How well do first-principles methods describe C6H5N5 (Cc)?

Volume. Calculations give 9.35 Å³/atom with r2SCAN+rVV10. Measurements give 9.66 Å³/atom (298 K, diffraction).